Calculated properties

AlB2-type CrB2
functional: r²SCAN
volume per atom: 7.8 A^3/atom
measured: volume = 7.82 Å³/atom (diffraction)

K2Na6Ni3Ga4 (space group P-3m1, trigonal)
functional: r²SCAN
volume per atom: 30.4 A^3/atom

TlTiSbO6 (space group P312, trigonal)
functional: r²SCAN
volume per atom: 12.3 A^3/atom

As2Xe (space group P6_3/mmc, hexagonal)
functional: r2SCAN+D4
volume per atom: 34.1 A^3/atom

ThH2Br2 (space group P-3m1, trigonal)
functional: optB86b-vdW
volume per atom: 19.4 A^3/atom

KAgTe (space group P63/mmc)
functional: r2SCAN+rVV10
volume per atom: 30.6 A^3/atom

TlHCO2 (space group Pnna, orthorhombic)
functional: r²SCAN
volume per atom: 15.6 A^3/atom

AgGeBSe4 (space group Pc, monoclinic)
functional: r2SCAN+rVV10
volume per atom: 22.5 A^3/atom

Li8AlN (space group P3m1, trigonal)
functional: r²SCAN
volume per atom: 18.9 A^3/atom

P2O3S2 (space group I2_13, cubic)
functional: r2SCAN+rVV10
volume per atom: 18.0 A^3/atom
measured: P2O3S2 (I-4c2): volume = 20.20 Å³/atom (diffraction)

LiHfSe2 (space group P-3m1)
functional: r2SCAN+rVV10
volume per atom: 19.5 A^3/atom

Cs2Ba(TeO3)2 (space group R-3m, rhombohedral)
functional: r2SCAN+rVV10
volume per atom: 22.9 A^3/atom

kieserite (MgSO4·H2O)
functional: r2SCAN+rVV10
volume per atom: 9.7 A^3/atom
measured: volume = 9.89 Å³/atom (diffraction)

LiIO2F2 (space group Imma, orthorhombic)
functional: r2SCAN+rVV10
volume per atom: 12.7 A^3/atom

Cs2MgMnCl6 (space group Fm-3m, cubic)
functional: r2SCAN+rVV10
volume per atom: 25.8 A^3/atom

CaAgI (space group P-3m1)
functional: r2SCAN+rVV10
volume per atom: 32.4 A^3/atom

Na3SbS3 (space group R3m)
functional: r²SCAN
volume per atom: 26.1 A^3/atom

milotaite (PdSbSe)
functional: r²SCAN
volume per atom: 21.7 A^3/atom
measured: volume = 21.08 Å³/atom (diffraction)

K2Se3 (space group Cmc2_1, orthorhombic)
functional: r²SCAN
volume per atom: 31.0 A^3/atom
measured: volume = 30.89 Å³/atom (diffraction)

CrB-type LaGa
functional: r2SCAN+rVV10
volume per atom: 27.6 A^3/atom

RbCuMgSe2 (space group I-4m2)
functional: HSE06
volume per atom: 25.3 A^3/atom

Li6BaAu (space group R-3m, rhombohedral)
functional: r²SCAN
volume per atom: 24.0 A^3/atom

Au4Sn5 (space group R3m, rhombohedral)
functional: r2SCAN+rVV10
volume per atom: 23.3 A^3/atom

Cs2PoSe3 (space group Cm, monoclinic)
functional: r2SCAN+rVV10
volume per atom: 41.7 A^3/atom